Simulation summary

Q: What does r²SCAN0 give for α-GaTe?
A: The average volume per atom is 31.9 Å³/atom.
In experiments on it, the volume is 29.94 Å³/atom (diffraction).